Simulation summary

compound  symmetry  system  observed  method  calculated Eg^dir [eV]
Cd2PbS3  I-4m2, No. 119  in the Cd2HgS3 lattice  -  DFT (PBEsol)  1.149
rock-salt CsH  Fm-3m, No. 225  -  band gap = 4.4 eV (at zero pressure)  revPBE+D3(BJ)  2.580
NaCl-type KI  -  at 1 GPa  KI (rocksalt, Fm-3m) at ambient pressure: band gap = 6.2 eV  HSE06@PBE  5.091
GeSi3  P-4m2  +4.5% shear strain between [110] and [001]  -  HSE06 hybrid DFT  1.188
half-Heusler YPtSb  -  -  band gap = 0.16 eV (high-temperature resistivity)  PBE0  1.426
beta-Mg3As2  P-3m1  -  Mg3As2 (cubic, Ia-3): band gap = 2.6 eV  HSE06@PBE  1.660
B3 ZnO  -  at 1.5 GPa  ZnO (zinc blende, F-43m) at ambient pressure: band gap = 3.27 eV  PBE0@PBE  3.200
GaAl3Sb4  P3m1  -  -  mBJ  1.054
CaMg2Bi2  P-3m1, No. 164  -  -  GW (G₀W₀@PBEsol)  1.034
antifluorite K2S  -  +1% [111] uniaxial strain  -  DFT (PBEsol)  2.541
GaBNP  P3m1, No. 156  +3.6% (0001) biaxial strain, out-of-plane dimension fixed  -  HSE06@PBE  1.051
rhombohedral GeTe  -  -  -  B3LYP  1.599